First-principles data

* CuAl2-type CuIn2 (I4/mcm, tetragonal): MACE-MPA-0 (machine-learned potential) volume per atom 20 Å³ per atom
* Cu (Fm-3m), +3% uniaxial strain along [111]: GFN1-xTB (tight binding) energy relative to the unstrained structure 1.248 meV/atom, uniaxial stress (+ tensile, − compressive) 1.461 GPa
* zinc blende ZnSe (F-43m, cubic): PBE+D3(BJ) volume per atom 23 Å³ per atom; vs experiment: volume 22.55 Å³/atom (diffraction)
* tetragonal YAlN2 (P4/nmm, tetragonal): SCAN directionally averaged hole effective mass (harmonic mean) 0.435 m0
* SnGe4Si (I-4m2): PET-OMAD-S (machine-learned potential) (remark: without LO-TO splitting) highest phonon wavenumber at q = 0 (without LO–TO splitting) 365 cm^-1
* tetragonal Hf2Si (dihafnium silicide) (I4/mcm, tetragonal): PET-OMAD-S (machine-learned potential) bulk modulus 125 GPa
* tetragonal TiMoAl2 (I4/mmm, tetragonal): GGA-PBEsol enthalpy of formation -0.3 eV per atom
* GeSiO4 (I-4): LDA (remark: doubtful) directionally averaged hole effective mass (harmonic mean) 3.643 m0